According to rev-vdW-DF2, Pb3BiAuS5 [R3m] has a formation energy of -0.43 eV/atom.
At the PBEsol level, Hf2TiSnB4 [R-3m] shows a shear modulus of 104 GPa and a Young's modulus of 265 GPa.
According to r2SCAN, Ba2NbO4 [I4/mmm] has a volume of 16.1 Å³/atom.
At the the Bethe-Salpeter equation (on r²SCAN's bands) level, Rb2CdCl4 [I4/mmm] shows a binding energy of the lowest singlet exciton by the Bethe-Salpeter equation of 0.952 eV, a height of the first bright exciton above the lowest singlet of 0.000 meV, a separation of the lowest singlet from the first that isn't dark of 0.000 meV, a total oscillator strength of the first bright exciton of 1.41 per nm³, a best-polarised oscillator strength of the first bright exciton of 2.1 per nm³ and a height of the lowest singlet exciton above the lowest triplet of 132.5 meV.
According to r2SCAN, ordered Mg0.2Cd0.8Cu(110) [P4/mmm] has a work function of 4.40 eV.
At the r2SCAN level, AlMoO4 [C2/m] shows a bulk modulus of 257 GPa.
According to HSE06, Cu2HgSiTe4 [Pmn21] has a calculated band gap of 0.97 eV.
At the r²SCAN, for the best-conducting or the mean polarisation level, CaAu [Cmcm] (remark: above a zero of ε1 at 2.37 eV that is too damped to count) shows an energy of the lowest plasmon for the best-conducting or the mean polarisation of 8.15 eV.
At the r²SCAN's bands with HSE06's correction to the gap (with spin-orbit coupling) level, NaAgSb2 [Pna21] (temperature: 900, carriers: electrons, doping: 19) shows a calculated band gap with spin-orbit coupling of 0.85 eV.
At the r2SCAN level, Co3Ga3O8 [P4332] shows a bulk modulus of 205 GPa.
According to r2SCAN, LiCu2O3 [Cc] has a density of 5.35 g/cm³, an energy above competing phases of 20 meV/atom and a cohesive energy of 4.07 eV/atom.
At the r2SCAN level, Pb2O3 [P21/c] shows a lattice thermal conductivity in its best direction at 300 K by the Boltzmann equation in r2SCAN of 2.14 W/(m K).
At the r²SCAN with the gap of HSE06, with independent particles level, Ca2LaBiTe2 [P-3m1] shows a film's extinction coefficient k at 248 nm of 1.95 and a film's refractive index n at 248 nm of 2.52.
According to r²SCAN+U, MgFeTi4O10 [Amm2] has a magnetic moment of 0.00 μB/atom.
According to strained cells' levels (r²SCAN, without spin-orbit coupling), ZrAt2 [P63/mmc] (temperature: 600, bands: hse06, carriers: electrons, doping: 19) has an electrons' deformation potential of 1.8 eV.
According to r2SCAN, Co2P [P-6] has a volume of 10.6 Å³/atom. Measurements on Co2P (Pnma) find a volume of 10.92 Å³/atom (diffraction).
At the r2SCAN level, Fe4Co4BeAl3Si4 [P-43m] shows a bulk modulus of 243 GPa.
At the r²SCAN+rVV10 level, AgC4N3(110) [Ima2] shows a surface energy of 0.26 J/m2.
According to r2SCAN, Nb4As3N(10-13) [P63/mmc] has a surface energy of 1.83 J/m2.
At the r2SCAN level, LaPt4Cu(11-21) [P-6m2] shows a surface energy of 1.60 J/m2.
According to r2SCAN, ordered ZnSn0.5Si0.5As2(211) [I-4] has a surface energy of 0.80 J/m2.
According to HSE06, CaHf2O2N2 [R-3m] has a calculated least direct gap of 4.01 eV.
At the HSE06+D3 level, NaO2 [C2/c] shows a volume of 12.9 Å³/atom. When NaO2 (Pnnm) is measured, the volume is 13.53 Å³/atom (diffraction).
According to a learned potential, on a structure that the potential relaxed and DFT didn't, HfTa2W2N3 [I4/mmm] has a volume by a learned potential, on a structure that it relaxed and DFT didn't of 12.23 Å³ per atom, a formation energy by a learned potential, on a structure that it relaxed and DFT didn't of -1.024 eV per atom and an energy above rivals by a learned potential, on a structure that it relaxed and DFT didn't of 92 meV per atom.